DFT results

- Hg3Be5S7Se [P3m1], +2.4% biaxial strain in the (10-10) plane: CAM-B3LYP theoretical smallest direct gap 3.793 eV
- Ba8Te3SeH8 [C2/m]: N12 (remark: doubtful: it includes the strain energy of another functional's geometry) enthalpy of formation -0.9 eV atom⁻¹
- cubic Ir3Ge [Fm-3m, No. 225]: DFT (LDA) DOS within ~0.2 eV of EF 1.452 states/eV per atom, Fermi-surface average of vF 2.448 10⁵ m/s
- Cu5Hg2Al [I4/mmm]: DFT (LDA) volume 14 Å^3/atom
- tetragonal SnZrBa2O6 [P4/mmm, No. 123]: evGW@r2SCAN theoretical smallest direct gap 6.265 eV; vs observed: BaZr0.5Sn0.5O3 (alloy, Pm-3m): band gap = 4.2 eV (UV-vis diffuse reflectance at room temperature)
- orthorhombic Pt2PdSrO6 [Cmmm, No. 65]: DFT-r2SCAN Debye temperature (elastic) 374.6 K
- trigonal Zn2Cr4CS [P-3m1, No. 164]: PBEsol+SOC (remark: not the ground state) DOS within ~0.2 eV of EF 0.875 states/eV per atom, maximum site-projected spin moment 0.680 μB, maximum magnitude of the site-projected orbital moment 0.008 μB
- Ba2TlVO6 [R-3]: DFT-PBEsol (remark: doubtful) directionally averaged hole effective mass (harmonic mean) 0.827 m0
- Fe4CoNi15 [P4/mmm]: DFT-PBEsol enthalpy of formation -0.1 eV atom⁻¹
- tetragonal BiTi2Ta2Sb [I4mm, No. 107]: PET-MAD-S 1.6 (machine-learned potential) elastic stiffness constant C44 11.75 GPa, Hill-averaged Poisson ratio 0.387, aggregate compressional wave velocity VP 3.420 km s⁻¹, polycrystalline shear wave velocity 1.466 km s⁻¹, Debye temperature (elastic) 179.4 K
- monoclinic NbCrCa2O6 [C2/m, No. 12]: DFT-PBEsol enthalpy of formation -2.8 eV atom⁻¹
- monoclinic MnCa2S3 [C2/m, No. 12], under 2 GPa pressure: DFT-PBEsol (remark: doubtful) directionally averaged hole effective mass (harmonic mean) 0.954 m0
- BaZnInGa2 [Imm2]: DFT-HSE06 incompressibility 46 GPa
- tetragonal MnCaO2 [P4/mmm, No. 123], ↑↓↑↓ spin order: optPBE-vdW DOS within ~0.4 eV of EF 0.266 states/eV per atom, maximum site-projected spin moment 3.079 μB, energy relative to the solution from a ferromagnetic initial guess -31.76 meV per Mn atom
- orthorhombic Co2SrO3 [Cmmm, No. 65], strained +3.38% in shear between [001] and [010]: DFT-r2SCAN (remark: doubtful) maximum site-projected spin moment 1.239 μB
- monoclinic Nb2SnO6 [C2/c, No. 15], uniaxially strained by -3.6% along [100], zero transverse strain: PET-MAD-S 1.6 (machine-learned potential) strain energy 9.534 meV/atom, uniaxial normal stress (compression negative) -6.612 GPa
- SrAl2ZrO6 [P4/mmm]: WC theoretical band gap Eg 1.7 eV
- tetragonal NbScP2 [P4/mmm, No. 123]: TPSS theoretical band gap Eg 0.0 eV
- tetragonal Zn4CsSb2As [P4/mmm, No. 123]: DFT-PBEsol incompressibility 31 GPa
- monoclinic ordered Hf0.25Zr0.75N [C2/m, No. 12], uniaxial [100] strain of +0.75%: DFT-PBEsol theoretical band gap Eg 0.0 eV
- CsRbK2Cl4 [P2/m]: DFT-r2SCAN median optical transition energy 11.18 eV
- hexagonal Al3NiOs2U3 [P-62m, No. 189]: DFT-r2SCAN total magnetic moment per atom 0.6 μ_B/atom
- La2Ni3ZnSb4 [P-4m2]: DFT-HSE06 (remark: doubtful: it includes the strain energy of another functional's geometry) enthalpy of formation -0.8 eV atom⁻¹
- tetragonal LiIr4Ca2Si3 [P-4m2, No. 115]: DFT-r2SCAN enthalpy of formation -0.9 eV atom⁻¹
- In5AlP4Sb2 [Pmm2]: PBEsol0 theoretical band gap Eg 1.3 eV
- trigonal Mn3MgSSe3 [P3m1, No. 156], lattice fixed to that of MgZn3SSe3: PET-OMat-S (machine-learned potential) incompressibility 59 GPa
- cubic PbCsBr3, uniaxial [110] strain of +1%: GW (G0W0@LDA) theoretical band gap Eg 2.6 eV
- tetragonal CuSc3O [P4/mbm, No. 127]: r2SCAN-L R at 589 nm 47.26 %, real part of the complex refractive index at 589 nm 2.412, Im(ñ) at 589 nm 2.579, real part of the complex refractive index at 193 nm 1.001, Im(ñ) at 193 nm 1.679
- Hg5S3SeTe [R3m]: optB88-vdW (remark: doubtful) DOS within ~0.2 eV of EF 0.320 states/eV per atom
- tetragonal BiMnRb [P4/nmm, No. 129]: DFT-PBEsol (remark: not the ground state) DOS within ~0.2 eV of EF 0.692 states/eV per atom, spin polarisation in the vicinity of the Fermi level -36.26 %, maximum site-projected spin moment 3.996 μB, mL (most magnetic element) 0.085 μB; vs observed: ordered moment = 4.24 μB (powder, for Mn, 4.2 K, neutron diffraction)
- trigonal ordered Cd0.5Zn0.5Se [P3m1, No. 156], -3.6% (0001) biaxial strain: Stillinger-Weber (force field) (remark: without LO-TO splitting) maximum zone-center phonon frequency (no LO-TO splitting) 330 1/cm
- monoclinic RaN2 [C2/c, No. 15], biaxially strained by +1.5% in the (010) plane, cell otherwise fixed: TPSS DOS within ~0.2 eV of EF 0.591 states/eV per atom